First-principles data

| Formula | Symmetry | System | Method | Remark | Result | measured |
|---|---|---|---|---|---|---|
| VMoSb4 | Cm | - | PET-OMAD-S (machine-learned potential) | - | bulk modulus 107 GPa | - |
| LaSc2In2N5 | C2/m | - | PET-OMAD-S (machine-learned potential) | - | volume 13.0 Å³/atom | - |
| PbNb2O6 | C2/m | +1.5% biaxial strain in the (001) plane | MACE-MPA-0 (machine-learned potential) | without LO-TO splitting | highest zone-center phonon frequency 796 cm-1 | - |
| Hg7Se6Te | #160 | - | hybrid DFT (HSE06) | - | formation energy -0.30 eV/atom | - |
| LaGa2AlSb4 | #12 | - | vdW-DF-C09 | - | density of states within about 0.2 eV of the Fermi level 0.534 states/eV per atom | - |
| Ca2Mg4Te5S | C2/m | - | DFT-PBEsol | - | longitudinal speed of sound in a polycrystal 4.398 km/s; transverse speed of sound in a polycrystal 2.528 km/s; elastic Debye temperature 282.0 K | - |
| S | P3221 | -0.75% uniaxial strain along [0001] | DSH | - | calculated band gap 4.27 eV | unstrained S (orthorhombic, Fddd): band gap 2.6 eV |
| La2AgSn | #225 | - | DFT (LDA) | - | density of states within about 0.2 eV of the Fermi level 1.076 states/eV per atom; mean Fermi velocity 2.099 10⁵ m/s | - |
| zinc-blende InSb | F-43m | +4.5% biaxial strain in the (111) plane | PET-OMat-S (machine-learned potential) | - | volume 38.9 Å³/atom | unstrained InSb (F-43m): volume 33.98 Å³/atom (diffraction) |
| Na3Cd2Cl7 | #139 | - | DFT-PBEsol | without LO-TO splitting | highest zone-center phonon frequency 279 cm-1 | - |
| Ti6Al2O | #225 | - | DFT (r2SCAN) | - | formation energy -0.92 eV/atom | - |
| Pb4CdTe5 | R-3m | - | GFN1-xTB (tight binding) | - | elastic constant C44 48.16 GPa; Poisson's ratio (Hill average) 0.338; longitudinal speed of sound in a polycrystal 3.623 km/s; transverse speed of sound in a polycrystal 1.791 km/s; elastic Debye temperature 192.8 K | - |
| HfSi4C5 | P3m1 | - | hybrid DFT (HSE06) | - | calculated band gap 1.83 eV | - |
| YAlN2 | #156 | - | DFT (r2SCAN) | without LO-TO splitting | highest zone-center phonon frequency 728 cm-1 | - |
| BaPdTe | #109 | - | N12 | - | calculated band gap 0.38 eV | - |
| Ba2AlInO5 | Fmm2 | - | r2SCAN+D3(BJ) | - | volume 15.3 Å³/atom | Ba2AlInO5 (P63/mmc): volume 15.78 Å³/atom (diffraction) |